First-principles data

According to PBEsol, Sc8AlInN10 [P4/m] (remark: doubtful) has an electron band mass of 0.36 m₀. At the LDA level, InB₂AsSb₂ [I4̄m2] shows a density of states within about 0.2 eV of the Fermi energy of 0.365 states/eV per atom. At the CHGNet 0.3.0+D3(BJ) (machine-learned potential) level, ordered W₀.₇₅Mo₀.₂₅Se₂ [Pmm2] (-1% biaxial strain in the (010) plane) shows an energy relative to the unstrained structure of 3.386 meV per atom and a mean in-plane normal stress in the tension-positive convention of -2.770 GPa. According to r²SCAN, A15 V3Pt [Pm-3n] has a density of states within about 0.2 eV of the Fermi energy of 1.336 states/eV per atom. At the MACE-MPA-0 (machine-learned potential) level, LaNi2BO6 [R32] (remark: doubtful: it relaxed to a cell whose proportions differ from the given one's by over 8%) shows an elastic constant C44 of 23.44 GPa, a Poisson's ratio from the Hill-averaged bulk and shear moduli of 0.363, an aggregate compressional wave velocity V_P of 5.723 km/s, a transverse sound velocity v_t of the polycrystalline aggregate of 2.656 km/s and a θ_D^el of 399.9 K. According to PBE, anatase hafnia has an electron band mass of 0.62 m₀. Measurements on Al2O3 (R-3c) at ambient pressure find a volume of 8.48 Å³/atom (diffraction). According to rigid-ion Morse (force field), alpha-Al2O3 [R-3c] (at 10 GPa) has a volume of 8.1 A^3/atom. According to PBE, an atomically thin sheet of Ge₂Sb₂S₅ has a ⟨d_NN⟩ of 2.699 Å, a thickness t measured between outermost atomic centres of 12.80 Å, a lattice constant a of 3.888 Å and an avg. NN distance at the Sb site (6 neighbors) of 2.788 Å. At the PET-OMat-S (machine-learned potential) level, InAg₃ [P3̄m1] (remark: without LO-TO splitting) shows a highest Γ-point phonon frequency of 154 cm-1. According to PBEsol, Ge₃SiC [R3m] (-2% uniaxial strain along [0001]) has an energy relative to the unstrained structure of 4.905 meV per atom and a tension-positive uniaxial stress of -4.351 GPa. At the PBEsol level, Al₃NPAs [P3m1] shows a wavenumber of the lowest-lying optical phonon at the Brillouin zone centre (negative if imaginary) of 74.10 cm-1. According to GLLB-SC, InGa2P3 [P3m1] (+0.5% biaxial strain in the (0001) plane) has an electron band mass of 0.12 m₀. According to HSE06@PBE, an atomically thin sheet of ordered Ge₀.₅Sn₀.₅O has an electron affinity χ of 2.32 eV. At the PET-OMat-S (machine-learned potential) level, monoclinic GaInO₃ [C2/m] (+1.6% biaxial strain in the (001) plane, other dimensions held) shows an energy relative to the unstrained structure of 6.153 meV per atom and a mean in-plane normal stress in the tension-positive convention of 4.606 GPa. At the SevenNet-0 (machine-learned potential) level, Hf2Zr4CO5 [P3m1] shows a wavenumber of the lowest-lying optical phonon at the Brillouin zone centre (negative if imaginary) of -29.28 cm-1. At the PBE level, ordered Si₀.₅Ge₀.₂₅Sn₀.₂₅ [P3m1] (-1.5% biaxial strain in the (0001) plane) shows an energy relative to the unstrained structure of 5.503 meV per atom and a mean in-plane normal stress in the tension-positive convention of -2.336 GPa. According to HSE06@PBE, NbTaLi₂O₆ [Fm3̄m] (at 5 GPa) has a calculated smallest valence-to-conduction band gap at the same k-point of 3.887 eV. As measured, Fe3Pt (Cu3Au type, Pm-3m) at ambient pressure has a saturation moment per atom of 2.24 μB (0 K, ordered state). At the r²SCAN level, L12 Fe3Pt [Pm-3m] (at 3 GPa) shows a magnetization M of 2.32 μB/atom. According to PBE, AlGaLu₂O₆ [R3] (remark: doubtful) has a harmonic mean of the directional hole effective masses of 2.527 m₀. According to PBE, ZrSi2O6 [C222] (-2% uniaxial strain along [100]) has a volume of 17.3 A^3/atom. According to SCAN, trigonal dititanium carbide [R3̄m] has a density of states within about 0.2 eV of the Fermi energy of 0.610 states/eV per atom and an average electron speed at the Fermi level of 3.059 10⁵ m/s. In the lab, NiB (CrB type, Cmcm) shows a density of 7.13 g/cm³. According to PBEsol, nickel monoboride (NiB) [P6₃/mmc] has a crystal density of 6.924 g cm⁻³, a ⟨d_NN⟩ of 1.919 Å, a lattice constant a of 3.341 Å, a cell parameter along the c axis of 3.449 Å and an avg. NN distance at the Ni site (6 neighbors) of 2.113 Å. At the MACE-MPA-0 (machine-learned potential) level, BiAl₂Ni₆Sb [Pmm2] shows a wavenumber of the lowest-lying optical phonon at the Brillouin zone centre (negative if imaginary) of 33.86 cm-1. According to PBE, AgMgP [P6̄2m] has a G_Hill of 22.15 GPa, a Young's modulus E in the Hill approximation of 60.77 GPa, an elastic constant C11 of 128.6 GPa, an elastic constant C12 of 71.56 GPa, an elastic constant C13 of 46.33 GPa and an elastic constant C33 of 128.8 GPa. According to PBE, GaInMn₆C₂ [P4/mmm] (-3% biaxial strain in the (001) plane) has a strain perpendicular to the (001) plane of 1.780 %. According to LDA, TiWCo3Ni3 [Pmm2] (remark: doubtful: it includes the strain energy of another functional's geometry) has a formation energy per atom of -0.27 eV/atom. Experimentally, ZrO2 (P42/nmc) at ambient pressure has a volume of 11.13 Å³/atom (diffraction). At the PBEsol level, zirconium dioxide (ZrO₂) [P4₂/nmc] (at 7.5 GPa) shows a volume of 10.7 A^3/atom. At the r²SCAN level, WTaSe₄ [P6̄m2] shows a density of states within about 0.2 eV of the Fermi energy of 0.394 states/eV per atom. At the LDA level, Mn2SbAs [P-6m2] shows a volume of 16.7 A^3/atom. According to Stillinger-Weber (force field), ordered HgS₀.₅Se₀.₅ [P3m1] (remark: without LO-TO splitting) has a highest Γ-point phonon frequency of 339 cm-1. According to PET-OMat-S (machine-learned potential), Co₂IrRu [C2/m] (-0.8% uniaxial strain along [010]) has an energy relative to the unstrained structure of 0.990 meV per atom and a tension-positive uniaxial stress of -3.164 GPa. At the PBE level, ordered Sn₀.₂Si₀.₈ [C2/m] (on the lattice of GeSi4) (remark: doubtful: the gap is so narrow that the bands may be crossed or inverted) shows a calculated smallest valence-to-conduction band gap at the same k-point of 0.290 eV.